crystal; space group; case; functional; remark; calculated bandgap energy [eV]; observed
Sc4P2SbAsO16; Immm; +2.4% uniaxial strain along [010], other dimensions held; mBJ; -; 2.68; -
ZrCr2Se8; P-3m1; on the lattice of ZrMo2Se8; PBEsol+DMFT; -; 0.00; -
ZnTe; P6422; -3% biaxial strain in the (10-10) plane; AM05; -; 0.36; unstrained ZnTe (cubic, F-43m): band gap = 2.26 eV (300 K)
BaFe2Si; P63/mmc; -; r2SCAN; -; 0.00; -
Sc4AsSe4; C2/m; -; HSEsol; -; 0.00; -
ordered Ba0.5Ca0.5Al2Se2Te2; C222; -0.75% uniaxial strain along [010]; HSEsol; -; 2.79; -
H4Pb2CuO4Cl2; P4mm; -; LC-ωPBE; -; 8.38; -
MoPt4; I4/m; -; r2SCAN; -; 0.00; -
NaSbTe2; Fdd2; -; Hartree-Fock; doubtful: the cells may differ in a second way, such as a distortion that only some of them made, so their differences needn't come from the stated change; 5.58; NaSbTe2 (alloy, Fm-3m): band gap = 0.47 eV
Ag3Pt3NiSn; Amm2; -; PBEsol; -; 0.00; -
SrRhIrGe2; I-4m2; +1.5% biaxial strain in the (110) plane, other dimensions held; PBEsol; -; 0.00; -
C8H18N2Te4; C2/m; at 2 GPa; TASK; -; 0.69; -
Mg2Fe3Ga; R-3m; -; HSE06; -; 0.00; -
MgHg2Be2Te5; I-4m2; -; B3LYP; -; 2.00; -
Li4HF3; Pm-3m; +0.75% uniaxial strain along [111]; HSE06; -; 8.59; -
theta-Al2O3; -; +3.38% shear strain between [100] and [010]; DD-r2SCANH; -; 8.44; unstrained Al2O3 (θ, C2/m): band gap = 7.4 eV
Pb3CdSe4; Amm2; -; GW (G0W0 from HSE06); -; 0.98; -
Ga2B3N5; Cm; -0.75% biaxial strain in the (010) plane; rMS-RPBEl; -; 3.28; -
Nb3Cr; Immm; -; PBEsol; -; 0.00; -
ordered Al0.5Ga1.5Ge2O7; P1; -; HSE06; -; 4.90; -
CoPd2PtTe6; R-3; at 1 GPa; HSE06; -; 0.00; -
La3Y2AlO9; P3m1; on the lattice of La3Y2ScO9; M11; -; 9.56; -
YbPt5; Cm; -1% biaxial strain in the (001) plane; r2SCAN; 4f levels left out; 0.00; -
ordered BBr1.5I1.5; Pm; at 4 GPa; HSE06+D3; -; 3.35; -